Simulation summary

[DFT-HSE06] ScAsO3 in Pnma: computed band gap Eg = 3.2 eV
[DFT-r2SCAN] Mn7Si3O14 in P21: computed band gap Eg = 0.8 eV
[DFT-r2SCAN] LaRh2B2C in I4/mmm: computed band gap Eg = 0.0 eV
[an optimally tuned hybrid with spin-orbit coupling] Sr4ZrO6 in R-3c: computed band gap Eg = 6.0 eV
[DFT-r2SCAN] BaP2 in P2_1/c: computed band gap Eg = 0.8 eV
[r²SCAN+rVV10] BaAu5 in P6/mmm: computed band gap Eg = 0.0 eV; vs observed: band gap = 0 eV (a metal, no gap)
[HSEsol] defect chalcopyrite CdIn2Te4: computed band gap Eg = 1.6 eV; vs observed: band gap = 1.27 eV (optical absorption)
[DFT-HSE06] Mn2CrI4Br2 in C2/m: computed band gap Eg = 2.3 eV
[DFT-r2SCAN] Nb2Co3Si in P63/mmc: computed band gap Eg = 0.0 eV
[DFT-HSE06] Ag2GaBS4 in I-4: computed band gap Eg = 2.9 eV
[HSE06+D3] Bi2SnSe4 in R-3m: computed band gap Eg = 0.5 eV
[DD-r²SCANH] Li2Ti4O9 in P-3c1: computed band gap Eg = 5.1 eV
[r²SCANh] La3BiO7 in Cmcm: computed band gap Eg = 2.7 eV
[DFT-HSE06] sulvanite-type Cu3VSe4: computed band gap Eg = 1.7 eV
[DFT-HSE06] Sr3UN4 in Fmm2: computed band gap Eg = 2.5 eV
[DFT-r2SCAN] K3TbF6 in P2_1/c (remark: 4f levels left out): computed band gap Eg = 7.4 eV
[DFT-HSE06] Al5As3Se3 in Pmm2: computed band gap Eg = 2.1 eV
[DFT-HSE06] Na2H4Te2O7 in P-1: computed band gap Eg = 5.0 eV
[DD-RSH-CAM with spin-orbit coupling] CaYAlSiO6 in Pc: computed band gap Eg = 8.4 eV
[DD-RSH-CAM] β-NaVO3 in Pnma: computed band gap Eg = 6.9 eV; vs observed: NaVO3 (C2/c): band gap = 3.1 eV (powder, 295 K, diffuse reflectance)
[DFT-r2SCAN] Magnéli phase V4O7: computed band gap Eg = 0.0 eV; vs observed: band gap = 0.15 eV
[DD-r²SCANH with spin-orbit coupling] SrAs2O6 in P-31m: computed band gap Eg = 7.2 eV
[DFT-HSE06] LiN2 in P6_3/mmc: computed band gap Eg = 0.0 eV
[DFT-HSE06] Zn3Zr2O7 in Cmc21: computed band gap Eg = 4.5 eV
[DFT-HSE06] Hg2BeTe3 in Cc: computed band gap Eg = 1.1 eV
[DFT-r2SCAN] KCa3Pd8 in R3m: computed band gap Eg = 0.0 eV
[DFT-HSE06] NaTlO in P63mc: computed band gap Eg = 1.7 eV
[DFT-HSE06] CaPt3O6 in Cmmm: computed band gap Eg = 1.1 eV
[DFT-HSE06] Bi2SnS4 in R-3m: computed band gap Eg = 1.0 eV; vs observed: Bi2SnS4 (hexagonal): band gap = 0.54 eV
[DD-r²SCANH with spin-orbit coupling] orthorhombic ZnGeN2: computed band gap Eg = 3.7 eV; vs observed: band gap = 3.3 eV (orthorhombic)
[DFT-HSE06] monoclinic HfF4: computed band gap Eg = 7.8 eV
[DFT-r2SCAN] Sr6MgZr(BO3)6 in R-3: computed band gap Eg = 5.0 eV